With PET-OMat-S+D3(BJ) (machine-learned potential), we obtain for Li<sub>4</sub>H<sub>16</sub>As<sub>3</sub>PC<sub>4</sub>O<sub>12</sub> (P1) a volume per atom of 10.3 Å³/atom.
Calculations on Ga1 Mo6 Sn1 (P4/mmm) with DFT-HSE06 yield a theoretical bandgap energy of 0.00 eV.
With DFT-PBEsol, we obtain for Cd2Pb3S3Se2 (Imm2) a ΔE<sub>f</sub> of -0.38 eV/atom.
With HSE06+D3, we obtain for Ga1 O3 Y1 (P4mm) (at the lattice parameters of BiGaO<sub>3</sub>) a theoretical minimum direct band gap of 5.008 eV and a m<sub>h</sub>* (harmonic average over directions) of 0.951 m_0.
With mBEEF, we obtain for Co2 Fe3 Ni7 (C2) ((001) plane strained biaxially by +2%, remaining dimensions unchanged) an electronic density of states near the Fermi level (within about 0.4 eV) of 0.541 states/eV per atom, a spin polarization ratio near the Fermi energy of -46.06 % and a largest local magnetic moment (spin contribution) of 3.096 μ_B.
With DFT-PBEsol, we obtain for Bi1 Cd3 Cl3 (Pm) a ΔE<sub>f</sub> of -0.62 eV/atom.
Calculations on Mo3 O16 W1 Zr2 (P1) (-0.5% equibiaxial strain in (001)) with DFT-HSE06 yield a theoretical minimum direct band gap of 4.473 eV.
Calculations on Ba1 Cl1 S1 (C2/m) with DFT-PBEsol yield a lowest zone-center optical phonon frequency (negative if imaginary) of 49.03 cm^-1, a mean electronic dielectric constant ε<sub>∞</sub> of 4.219 and a directionally averaged long-wavelength refractive index of 2.054.
Experiment gives HgS (cinnabar, P3121) a formation enthalpy of -13.9 kcal/mol, or -0.301 eV/atom (red form). Calculations on rock-salt HgS (Fm-3m) with PET-OMAD-S (machine-learned potential) yield a ΔE<sub>f</sub> of -0.08 eV/atom.
Calculations on As2 Ba4 N1 P1 Zn2 (Pm) with BLYP+D3(BJ) (remark: doubtful) yield a CBM effective mass of 0.32 m_0.
With HISS, we obtain for Ca2MgPt4Ge3 (P-4m2) (-3% biaxial strain in the (110) plane) an electronic density of states near the Fermi level (within about 0.2 eV) of 0.326 states/eV per atom.
With r²SCAN+rVV10, we obtain for SnH3Cl (Cmc21) a theoretical minimum direct band gap of 5.074 eV.
With mBEEF, we obtain for Al2 Fe2 Pd1 Rh1 Ti2 (P-4m2) a net magnetic moment μ of 0.12 μB per atom.
With EAM (force field), we obtain for Ti2CuAl (P21/m) (+2.4% uniaxial strain along [100]) (remark: doubtful: it relaxed to a cell whose proportions differ from the given one's by over 8%) a volume per atom of 16.1 Å³/atom.
Calculations on Ag5 Al9 Pd1 (R3) (+2.4% equibiaxial strain in (10-10)) with DFT-PBEsol yield a volume per atom of 17.5 Å³/atom.
With DFT-r2SCAN, we obtain for Ga3 Se2 Te2 (C2/m) a mean distance between the gallium site and the 6 closest atoms of 2.767 Å.
With PET-OMat-S (machine-learned potential), we obtain for Cu2 In1 Lu1 Ni2 (P-4m2) a lowest zone-center optical phonon frequency (negative if imaginary) of 68.97 cm^-1.
Calculations on ScTiGeN (P-3m1) with PET-MAD-S 1.6 (machine-learned potential) (remark: without LO-TO splitting) yield a highest Γ-point phonon frequency of 545 cm^-1.
With DFT-PBEsol, we obtain for Mn2 Pd9 Zr1 (P4/mmm) a net magnetic moment μ of 0.71 μB per atom.
Calculations on Be2 Cd1 Mg1 S4 (P3m1) with DFT-PBEsol yield a volume per atom of 18.6 Å³/atom.
With BEEF-vdW, we obtain for Al2 Ti2 W1 (C2/m) (pressure: 15 GPa) a volume per atom of 14.7 Å³/atom.
As measured, C10H8I2N2Pt (C2/c) at ambient pressure has a volume of 13.24 Å³/atom (295 K, diffraction). With HSE06+D3, we obtain for C10H8I2N2Pt (C2/c) (at 1 GPa) a volume per atom of 12.3 Å³/atom.
Calculations on As1 Hg1 P1 Sr2 (Cmc2<sub>1</sub>) with DFT-PBEsol yield a mass density of 5.911 g cm⁻³, a mean nearest-neighbour distance of 2.807 Å, a length of lattice vector a of 4.359 Å, a b lattice parameter of 16.39 Å, a lattice parameter c of 7.576 Å and a mean distance between the mercury site and the 4 closest atoms of 2.733 Å.
Calculations on Mn2Ge (P63/mmc) (-3% uniaxial strain along [0001]) with PBEsol+DMFT yield a theoretical bandgap energy of 0.00 eV.
Calculations on Se1 Sn3 Te6 Zn4 (C2/m) with DFT-r2SCAN yield a mean distance between the zinc site and the 6 closest atoms of 2.959 Å.
With DFT-PBEsol, we obtain for Cl1 F3 Ti1 (Pm-3m) a theoretical bandgap energy of 0.00 eV.
Calculations on YScGaN3 (Imm2) with DFT-PBEsol (remark: without LO-TO splitting) yield a highest Γ-point phonon frequency of 579 cm^-1.
Calculations on Cr1 O8 Si1 Y2 (I-4) with DFT-HSE06 yield a theoretical bandgap energy of 1.97 eV.
Calculations on Ca3 Cu2 Mg2 P4 (P-3m1) with DFT (LDA) yield a theoretical minimum direct band gap of 1.318 eV.
With DFT (LDA), we obtain for C1 F3 I1 (Cmce) a volume per atom of 18.0 Å³/atom.
With MACE-MPA-0+D3(BJ) (machine-learned potential), we obtain for S2 Zr1 (P6<sub>3</sub>mc) (+1% equibiaxial strain in (0001)) a volume per atom of 22.7 Å³/atom.
With rVV10, we obtain for C12 F8 N4 O2 (C2/m) (remark: doubtful) a CBM effective mass of 5.24 m_0.